Simulation summary

At the DFT-PBEsol level, the neutral Ca vacancy (V_Ca) in CaTiF6 (calcium fluorotitanate) in R-3 (32-atom cell, from the pure elements) shows a defect formation energy of 14.87 eV.
At the PET-MAD-S 1.6 (machine-learned potential) level, the neutral Mo vacancy (V_Mo) (site 1 of 2) in ordered Hf0.5Ti0.5MoN in Pm (24-atom cell, from the pure elements) shows a defect formation energy of 2.19 eV.
According to DFT-PBEsol, the (001) facet of NbTiGe in I4/mmm (14.2 Å film) has a surface energy of 1.69 J/m².
At the DFT-r2SCAN level, the (110) facet of ZnZr3O in Cmcm (12.9 Å film) shows a work function of 3.45 eV.
According to DFT-PBEsol, Hf2Co2In in P4/mbm has a lowest optical phonon at the zone centre (negative if imaginary) of 79.41 cm⁻¹.
According to SCAN+rVV10, wolframite nickel tungsten oxide (remark: not the ground state) has a net moment of 0.33 μB per atom.
At the r2SCAN-L level, a Pt substitutional on Pd (Pt_Pd) (9-fold site) in Pd3Te2 in Cmcm (16.7% Pt) shows a density of states within about 0.4 eV of the Fermi level of 0.531 states/eV per atom.
According to DFT-r2SCAN, the neutral Sc vacancy (V_Sc) (site 1 of 2) in GaInScN3 in P3m1 (36-atom cell) (remark: doubtful: the moment doesn't fit the electron count, so bands are partly filled on this k-mesh) has a net spin moment of the cell of 2.866 μB and a largest spin moment on one atom of 0.716 μB.
According to HSE12, SnPdHf in P6_3mc has a density of states within about 0.4 eV of the Fermi level of 0.160 states/eV per atom.
According to DFT-HSE06, CsGeSb in Cmc21 has a volume of 36.4 Å³ per atom.
At the CAM-B3LYP level, a neutral Sn vacancy (site 1 of 2) in Cs3RbHg2Sn2 in Pm (32-atom cell) (remark: doubtful) shows a calculated widest gap near the Fermi level of 2.187 eV, a calculated gap between filled and empty levels of 2.187 eV and a net spin moment of the cell of 2 μB.
According to PBEsol+DMFT, a (11-20) thin film of VO (vanadium(II) oxide) (about 9 Å thick) has a largest lasting moment of a d shell in the paramagnet of 0.817 μB, a largest instantaneous moment of a d shell of 1.956 μB and a mass enhancement of the quasiparticles of 1.950.
At the WC level, full-Heusler Co2MnSi shows a net moment of 1.25 μB per atom. Measurements on it find a saturation moment per atom of 1.25 μB (Heusler L2_1, low temperature magnetometry).
At the DFT-r2SCAN level, the (10-10) facet of Pd3MnMg2 in P-3m1 (7.6 Å film) (remark: not the ground state) shows a calculated band gap of 0.00 eV.
According to DFT (LDA), the (110) surface of Zr4NiZn3 in P4/mmm (11.5 Å film) has a density of states within about 0.2 eV of the Fermi level of 1.082 states/eV per atom.
At the SevenNet-0+D3(BJ) (machine-learned potential) level, a neutral O interstitial in CaGa2As2O7 in R32 (36-atom cell, from the pure elements) shows a defect formation energy of -1.21 eV.